Simulation summary

| Formula | Space group | Method | Remark | Volume [Å³ per atom] | expt. |
|---|---|---|---|---|---|
| AgCl | P6_3/mmc | SevenNet-l3i5 (machine-learned potential) | - | 26.2 | AgCl (Fm-3m): volume = 21.33 Å³/atom (diffraction) |
| MgTiO3 | P4mm | PBE+D3(BJ) | - | 12.5 | MgTiO3 (R-3): volume = 10.25 Å³/atom (diffraction) |
| I2Mn | C2/m | rev-vdW-DF2 | - | 32.7 | - |
| O6Sc2SrTi | R32 | rigid-ion Morse (force field) | - | 12.8 | - |
| NaS4W2 | P2/m | DFT-PBEsol | - | 18.8 | - |
| BaCaO6Ti2 | Amm2 | rigid-ion Morse (force field) | doubtful | 12.1 | - |
| rutile O2Sn | P4_2/mnm | DFT-PBE | - | 13.0 | volume = 11.92 Å³/atom (diffraction) |
| As3Ga2In | Imm2 | rev-vdW-DF2 | - | 25.7 | - |